DFT results

Formula & Symmetry & Method & Shear modulus [GPa] & Young's modulus [GPa] & expt. \\
\hline
tetragonal NiTi$_6$N$_7$ & I4/mmm & r²SCAN & 185 & 457 & - \\
cubic Fe$_{10}$AlB$_3$ & Fm$\bar{3}$m & r²SCAN & 83 & 216 & - \\
Sc5Nb3Fe6Be9Al & R3m & PBEsol & 66 & 171 & - \\
magnesite (MgCO$_3$) & R$\bar{3}$c & r²SCAN & 72 & 179 & shear modulus 69.9 GPa (Brillouin scattering), Young's modulus 169.7 GPa (magnesite) \\
tau-Ti$_3$Co$_{20}$B$_6$ & - & r²SCAN & 121 & 310 & - \\
triclinic Li$_4$CrNbW$_2$O$_{12}$ & P1 & r²SCAN+U & 89 & 220 & - \\
triclinic Li$_2$C$_2$O$_4$·8H$_2$O & P$\bar{1}$ & r²SCAN+rVV10 & 14.9 & 37.8 & - \\
tetragonal V$_3$O$_4$ & I4/mmm & r²SCAN & 104 & 266 & - \\
rhombohedral ScBe$_4$C$_2$N & R3m & r²SCAN & 198 & 448 & - \\
tetragonal Yb$_8$CoBi$_3$N$_3$ & P4/mmm & r²SCAN+rVV10 & 47.8 & 117 & - \\
rhombohedral Li$_2$RuNbO$_6$ & R$\bar{3}$ & r²SCAN & 35 & 93 & - \\
monoclinic AgZn$_2$(PO$_4$)$_2$ & P2$_1$/c & r²SCAN & 39 & 102 & - \\
Ba9TiTa8O27 & P4/mmm & r²SCAN & 103 & 260 & - \\
orthorhombic Fe$_2$Se$_3$ & Imm2 & r²SCAN & 14 & 36 & - \\
monoclinic Ag$_2$SnTe$_3$ & C2/m & r²SCAN+rVV10 & 22 & 60 & - \\
Ti2Mn3Ge & P63/mmc & r²SCAN & 92 & 210 & - \\